Simulation summary

In the lab, ZnO (P63mc) shows a volume of 11.90 Å³/atom (298 K, diffraction). Within PET-OMAD-S+D3(BJ) (machine-learned potential), zinc-blende ZnO is found to have a mean atomic volume of 11.6 Å^3/atom.
A sheet of SiP was studied in PBEsol, where its E_vac − E_VBM equals 5.78 eV.
The (110) facet of cubic intermetallic PbLi₂Sn (#225) (5.0 Å film) was studied in HSE06, where its calculated E_gap equals 0.00 eV.
Within PBE+D4, the (110) facet of CsCl-type LaZn (8.0 Å film) is found to have an electron work function of 3.10 eV.
The (112̄0) facet of hexagonal intermetallic RhCo (#187) (6.6 Å film) was studied in revPBE, where its calculated E_gap equals 0.00 eV.
Within PBEsol, a neutral Si vacancy (next to 5 Si, 2 Ta and 3 W) in TaWSi4 (C2/m) (36-atom cell, from the pure elements) (remark: doubtful: it includes the strain energy of another functional's geometry) is found to have a defect formation energy of 3.21 eV.
monoclinic intermetallic Fe₃Ni₂ (#12) was studied in EAM (force field) (remark: without LO-TO splitting), where its highest optical phonon frequency at Γ equals 300 cm⁻¹.
Within PBE, the (112̄0) facet of trigonal Cd₂SSe (#156) (6.4 Å film) is found to have a calculated E_gap of 1.84 eV.
In experiments on ZrZn2 (Fd-3m), the volume is 16.86 Å³/atom (diffraction). Within PET-OMat-S (machine-learned potential), cubic Laves phase ZrZn₂ is found to have a mean atomic volume of 17.0 Å^3/atom.
Experiment gives CaF2 (Fm-3m) an ionisation energy of 11.96 eV (printed as work function, Fermi energy plus half the gap). The (111) facet of cubic calcium fluoride (9.4 Å film) was studied in r2SCAN, where its E_vac − E_VBM equals 8.48 eV.
Within PET-OMat-S (machine-learned potential), CuNiSn8 (C222) is found to have a mean atomic volume of 24.1 Å^3/atom.
Within PBEsol, cubic zinc cadmium sulfide (Zn₃CdS₄) (#215) is found to have a mean atomic volume of 20.9 Å^3/atom.
In the lab, bulk CdS (greenockite, P63mc) shows a band gap of 2.4 eV. The (101̄0) facet of hexagonal cadmium sulfide (14.3 Å film) was studied in PBE, where its calculated E_gap equals 1.44 eV.
Within PET-MAD-S 1.6+D3(BJ) (machine-learned potential), trigonal magnesium zinc oxide (MgZnO₂) (#156) is found to have a mean atomic volume of 11.7 Å^3/atom.
A (0001)-oriented film of barium gallium nitride (Ba₃GaN₃) (about 8 Å thick (on the ordered crystal's own axes), with Sc for the outermost Ga) was studied in HSE06, where its E_vac − E_VBM equals 2.87 eV.
monoclinic In₇N₂P₅ (#8) was studied in PBE, where its formation enthalpy equals -0.06 eV/atom.
Within MACE-MPA-0 (machine-learned potential), trigonal hafnium zirconium nitride (HfZr₂N₃) (#164) is found to have a mean atomic volume of 12.0 Å^3/atom.
The (010) facet of monoclinic Al₄PAs₃ (#8) (9.9 Å film) was studied in PBEsol, where its surface energy equals 0.76 J/m^2.
Sb_Ti in cubic titanium tin oxide (TiSnO₄) (#216) (1 in 4) was studied in RPBE, where its calculated maximum gap around the Fermi energy equals 2.130 eV and its calculated energy separation between the highest filled and lowest empty states equals 0.116 eV.
Within PBEsol, Ca substituting for K (11-fold site) in K3As (P63/mmc) (5.56% Ca) is found to have a unit-cell edge length a of 5.725 Å, a unit-cell parameter c of 10.12 Å, a ⟨d⟩ from the doped site to its 11 NNs of 3.535 Å and a relative variation of the volume per atom of -0.173 %.
The (112̄0) facet of rhombohedral ZnSiPAs (#160) (7.8 Å film) was studied in PBE, where its ⟨d_NN⟩ equals 2.321 Å, its extent of the slab's atomic coordinates along the surface normal equals 6.829 Å and its minimum atomic pair distance r_min equals 2.248 Å.
Within PBEsol, the (010) facet of orthorhombic hafnium platinum silicide (HfPtSi) (#62) (7.7 Å film) is found to have an electron work function of 4.63 eV.
B_Si in hexagonal silica (#182) (1 in 12) was studied in PBEsol, where its total spin magnetic moment of the cell equals 1 μB and its highest spin magnetic moment among all atomic sites equals 0.159 μB.
Within PBEsol, the (100) surface of LiSbF2Br2 (Pmn21) (5.9 Å film) is found to have a surface energy of 0.21 J/m^2.